* CuCd2GaTe4 in I-4, No. 82: r2SCAN+rVV10 compression modulus 49 GPa
* InAl4P5 in I-4: HSE06 calculated band gap 2.4 eV
* Cu3NiPd2O6 in Pmmm, No. 47: r2SCAN ΔHf -0.7 eV per atom
* Co5Ir in P-62m, No. 189: r2SCAN elastic shear modulus 101 GPa, tensile modulus 266 GPa
* KLiMgSiS4 in I-4, No. 82, temperature: 300: r2SCAN+rVV10 κph ∥ c (300 K, BTE, r2SCAN) 1.88 W/(m K)
* La2InGaO6 in P21/c, No. 14: HSE06 ΔHf -2.7 eV per atom
* MoSeS in P-3m1: r2SCAN+rVV10 calculated band gap 0.7 eV; vs measured: MoSeS (Janus 1H monolayer, P3m1): optical gap = 1.75 eV (monolayer, 77 K, photoluminescence)
* delafossite CuBO2: r2SCAN+U calculated band gap 2.1 eV